At the BLYP level, B2 caesium iodide shows an enthalpy of formation of -1.58 eV atom⁻¹. In experiments on it, the formation enthalpy is -351 kJ/mol (298 K, thermochemical tables).
At the B3LYP level, YAP (yttrium monoaluminate) shows an electronic dielectric constant of 3.67. When YAlO3 (Pnma) is measured, the electronic permittivity is 3.7 (orthorhombic distorted perovskite (Pbnm), single crystal, along c, 300 K, spectroscopic ellipsometry).
At the MACE-MPA-0 (a learned potential that was trained on PBE), at its own relaxed structure and not DFT's level, C15 YFe2 (Fd-3m, cubic) shows a volume per atom of 16.3 Å³ per atom.
According to rVV10, bowieite (dirhodium trisulfide) has a volume per atom of 16.5 Å³ per atom. In the lab, it shows a volume of 15.54 Å³/atom (diffraction).
According to vdW-DF-cx, Ba3Sr2Ti5O15 (C2/m, monoclinic) has a unit-cell parameter a of 16.737 Å, a unit-cell edge length b of 5.584 Å, a unit-cell parameter c of 6.839 Å and a ∠(a, c) of 105.80 °.
According to HSE06+D3, Ba2ZrS4 (I4/mmm, tetragonal) has a calculated minimum direct band gap of 1.44 eV.
According to G0W0 from r2SCAN+U, MnWO4 (manganese tungsten oxide) (P2/c, monoclinic) (cell and ions relaxed in r2SCAN+U) has a calculated minimum direct band gap of 3.52 eV.
According to PBE+U, scheelite-type lead molybdenum oxide has a rigidity modulus μ of the isotropic aggregate of 22.7 GPa, a Young's modulus (isotropic average) of 61.1 GPa, an isotropic Poisson's ratio of 0.344, an elastic stiffness c11 of 98.1 GPa, an elastic stiffness c12 of 59.1 GPa and an elastic stiffness c13 of 47.9 GPa. Experiment gives it a shear modulus of 25 GPa (wulfenite, single crystal, 298 K, isotropic average), a Young's modulus of 66 GPa, a Poisson's ratio of 0.35, a C11 of 109 GPa (ultrasound velocities), a C12 of 68 GPa (ultrasound velocities) and a C13 of 53 GPa (ultrasound velocities).
According to LDA, chalcopyrite CdGeP2 (I-42d) has a unit-cell parameter a of 5.653 Å and a unit-cell parameter c of 10.774 Å. In experiments on CdGeP2 (I-42d), a = 5.741, c = 10.775 Å (chalcopyrite, 298 K).
According to B3LYP, Na2Ga2GeS6 (Fdd2, orthorhombic) has a calculated minimum direct band gap of 3.88 eV. In the lab, Na2Ga2GeS6 (Fdd2) shows a band gap of 3.29 eV (orthorhombic).
According to r2SCAN+D4, α′-NaV2O5 has an enthalpy of formation of -2.60 eV atom⁻¹.
According to G0W0 from r2SCAN, K2AgIn3Se6 (C2/c, monoclinic) (geometry: r2SCAN-rVV10) has a calculated energy band gap of 2.52 eV.